compound	space group	system	functional	remark	result	lab value
ScTiAg	P4/nmm	-	DFT (PBEsol)	-	basal-plane ρλ 10.13 10⁻¹⁶ Ω m²; ρλ along the c-axis 22.47 10⁻¹⁶ Ω m²; Poisson's ratio ν_H in the Hill approximation 0.321; polycrystalline longitudinal sound velocity 4.946 km/s; polycrystalline shear wave velocity 2.537 km/s; Debye temperature Θ_D from the average sound velocity 319.6 K	-
RhSn2	#140	+3% biaxial strain in the (110) plane	r2SCAN meta-GGA	-	N(E) within ~0.2 eV of E_F 0.406 states/eV per atom; strain energy 20.53 meV per atom; average of the two in-plane principal stresses (tension taken as positive) 5.327 GPa	-
Ge2P2Te5	P-3m1	-	BEEF-vdW	without LO-TO splitting	maximum zone-center phonon frequency (no LO-TO splitting) 252 cm^-1	-
Be2BiSb3Si2	#5	-	HSE06 hybrid DFT	-	average volume per atom 25 Å³/atom	-
VB2 (vanadium diboride)	#166	-	r2SCAN meta-GGA	-	average volume per atom 8 Å³/atom	VB2 (P6/mmm): volume = 7.93 Å³/atom (295 K, diffraction)
In2N5Sc2Y	#166	-1.5% biaxial strain in the (0001) plane	DFT (PBEsol)	-	strain energy 7.770 meV per atom; average of the two in-plane principal stresses (tension taken as positive) -6.671 GPa	-
In4Ga2N5As	P3m1	-	PET-OMat-S (machine-learned potential)	-	modulus of rigidity (Hill average) 37.88 GPa; modulus of elasticity (Hill average) 101.2 GPa; single-crystal elastic constant C11 153.7 GPa; single-crystal elastic constant C12 58.70 GPa; single-crystal elastic constant C13 83.77 GPa; single-crystal elastic constant C33 168.4 GPa	-
Br2Cl4CsInZn	#5	-	PET-OMAD-S (machine-learned potential)	-	E_f -1.3 eV atom⁻¹	-
CoRuTa	#194	at 3 GPa	SG4	-	average volume per atom 13 Å³/atom	-
ordered Hg0.25Mg0.75S	#115	-	PET-OMAD-S (machine-learned potential)	-	average volume per atom 23 Å³/atom	-
AlCu2GaSe4	#82	+1.8% shear strain between [110] and [001]	DFT (PBEsol)	-	calculated E_g^dir 0.488 eV	-
Mg7In	Fm-3m	-	PBEsol+D3	-	N(E) within ~0.2 eV of E_F 0.416 states/eV per atom	-
Te (tellurium)	#152	-0.5% uniaxial strain along [0001]	PET-OMat-S (machine-learned potential)	without LO-TO splitting	maximum zone-center phonon frequency (no LO-TO splitting) 130 cm^-1	unstrained Te (P3221): highest zone-centre phonon = 142 cm⁻¹ (Raman)
Ga3InN3As	P3m1	-	MACE-MPA-0 (machine-learned potential)	without LO-TO splitting	maximum zone-center phonon frequency (no LO-TO splitting) 611 cm^-1	-
Al2As2InN	#156	-	vdW-DF3-opt2	-	single-crystal elastic constant C44 31.58 GPa; Poisson's ratio ν_H in the Hill approximation 0.294; empirical Vickers hardness estimate 5.640 GPa; polycrystalline longitudinal sound velocity 5.333 km/s; polycrystalline shear wave velocity 2.879 km/s; Debye temperature Θ_D from the average sound velocity 350.0 K	-
LaNiC2 (lanthanum nickel dicarbide)	#38	-	SG4	-	average volume per atom 13 Å³/atom	-